First-principles data

Experimentally, TiSrO3 (cubic perovskite) has a band gap of 3.3 eV (stated as direct at zone centre). Experimentally, TiSrO3 (isometric, Pm-3m) has a density of 5.13 g/cm³ (single crystal). Experimentally, TiSrO3 (perovskite, Pm-3m) has a smallest direct gap of 3.75 eV (ellipsometry). With HSE06, we obtain for TiSrO₃ (R3c, #161) a theoretical direct gap Eg^dir of 3.66 eV, a theoretical band gap in the presence of spin-orbit coupling of 3.64 eV, a calculated density of 5.14 g cm⁻³ and a ΔE vs. competing phases of -36 meV atom⁻¹.
With HSE06, we obtain for SrZrTeO6 (P312) a theoretical direct gap Eg^dir of 4.64 eV.
Calculations on AlNa₃Se₃ (P2₁/c, #14) with HSE06 yield a theoretical direct gap Eg^dir of 3.68 eV.
With HSEsol, we obtain for VGaF₆ (R3̄, #148) a theoretical direct gap Eg^dir of 3.59 eV, a theoretical band gap in the presence of spin-orbit coupling of 3.53 eV and a calculated density of 3.99 g cm⁻³.
With HSE06, we obtain for Ga₂LiKCs₄F₁₂ (R3̄m, #166) a theoretical direct gap Eg^dir of 8.85 eV.
With r2SCAN+U+rVV10, we obtain for CuK₂F₄ (Cmce, #64) a theoretical direct gap Eg^dir of 2.93 eV.
Calculations on tistarite (Ti₂O₃) with HSE06 yield a theoretical direct gap Eg^dir of 0.48 eV.
As measured, Cu3SbS3 (I-43m) has a band gap of 1.0 eV (approximate). As measured, Cu3SbS3 (phase not stated) has a band gap of 1.83 eV (approximate value). Calculations on Cu3SbS3 (P212121) with HSE06 yield a theoretical direct gap Eg^dir of 2.10 eV and a theoretical band gap in the presence of spin-orbit coupling of 1.83 eV.